Computed values

crystal  space group  case  measured  functional  remark  result
NiAsO3  P-31m  -  -  r²SCAN+U, Reuss's bound at 300 K  -  Reuss bulk modulus at 300 K by r2SCAN+U 96.9 GPa
Cs5Bi2  R-3m  -  -  r²SCAN with spin-orbit coupling  -  inversion energy by r2SCAN (negative if inverted) 0.00 eV
Ni15Ti4O24  P-3m1  -  -  r²SCAN+U  -  free path beyond which half of the heat is carried at 300 K by the Boltzmann equation in r2SCAN+U 136.2 nm; share of the heat-carrying phonons' scattering that is by four-phonon collisions at 300 K by the Boltzmann equation in r2SCAN+U 3.0 %
ordered Cs1.5Na0.5S  Ibam  -  -  r²SCAN+rVV10  -  density 3.73 g/cm³; energy above competing phases 53 meV/atom; cohesive energy 2.85 eV/atom
ScPtAl  Pnma  (201) surface  -  r²SCAN  -  surface energy 1.6 J/m²
tetragonal LaC2  I4/mmm  -  -  phonons alone in r²SCAN, at 300 K  -  mean free path of electrons at 300 K in r2SCAN, with any correction for spin-orbit coupling 8.5 nm; phonon-limited resistivity at 300 K 16.03 μΩ cm
CuBe2GaSe4  I-42m  -  -  r²SCAN+rVV10  -  bulk modulus 78 GPa
CaGaGe  P63/mmc  (10-14) surface  -  r²SCAN  -  work function 3.9 eV
Y2SnSb  Cmcm  -  -  r²SCAN+rVV10, from the optical spectrum  -  plasma energy of the free electrons 2.63 eV
SmInS3  Pmc2_1  -  -  r²SCAN+rVV10  without LO-TO splitting  highest zone-center phonon 355 cm⁻¹
Be2GeSiAs4  I-4  -  -  r²SCAN  -  volume 19 Å³ per atom
CaZn7O8  P3m1  -  -  r²SCAN, of the electrons alone, at long wavelengths  -  birefringence 0.004; refractive index 2.039
Ba2Ta2O7  Cmcm  -  -  r²SCANh  -  theoretical least direct gap 4.30 eV; theoretical band gap with spin-orbit coupling 4.23 eV; density 7.68 g/cm³; energy above competing phases 14 meV/atom
Sr2Zn3  Cmcm  (010) facet  -  r²SCAN  -  surface energy 0.4 J/m²
AgCuZnSiTe4  I-4  -  -  r²SCAN, of the electrons alone, at long wavelengths  -  birefringence 0.090; refractive index 3.274
ordered Mg0.8Zn0.2Se  R3m  -  -  HSEsol  without LO-TO splitting  highest zone-center phonon 339 cm⁻¹
Cu2CdSiTeSe3  Cm  -  -  r²SCAN  without LO-TO splitting  highest zone-center phonon 393 cm⁻¹
NbCuSi  P4/nmm  -  -  r²SCAN  -  product of λ and the phonons' mean square energy in r2SCAN, with any correction for spin-orbit coupling 88 meV²; logarithmic mean energy of the phonons that couple 22.1 meV
ordered Cd0.8Zn0.2Te  I-4  (310) facet  -  r²SCAN  -  surface energy 0.4 J/m²
ordered W0.1875Mo0.8125  Amm2  -  -  r²SCAN  -  formation energy 0.0 eV per atom
Ca4Ta2O9  P-3c1  -  -  HSE  -  electronic permittivity 3.44; lowest optical vibration at Γ 65 cm⁻¹; highest vibration at Γ, with the longitudinal shift 787 cm⁻¹
defect chalcopyrite Hg2SnSe4  I-4  -  -  HSE  -  theoretical band gap 1.1 eV
Cu2ZnSiTe2S2  C2  -  -  an optimally tuned hybrid with spin-orbit coupling  -  theoretical band gap 1.8 eV
tetragonal pentatantalum trisilicide  -  -  volume 15.44 Å³/atom (diffraction)  r²SCAN+rVV10  -  volume 16 Å³ per atom
GaGeTe  R-3m  -  -  r²SCAN+rVV10  -  bulk modulus 33 GPa
lithium yttrium tetraphosphate  C2/c  -  -  r²SCAN+rVV10  -  magnetic moment 0.0 μB per atom
thallium manganese trichloride  Pnma  -  -  r²SCAN  -  formation energy -1.5 eV per atom
TiTa2C3  Immm  -  -  r²SCAN  -  formation energy -0.8 eV per atom
BaCaMgP2  Cmc2_1  -  -  r²SCAN  -  formation energy -1.3 eV per atom
Fe6Si2B  P-62m  (21-30) facet  -  r²SCAN  -  surface energy 2.4 J/m²
ordered Ge0.5Si0.5S2  I-4  -  -  TASK  -  theoretical excess of the least direct gap over the band gap in TASK 0.21 eV
Hf2Fe3Al  R-3m  -  -  r²SCAN  -  shear modulus 92 GPa; Young's modulus 225 GPa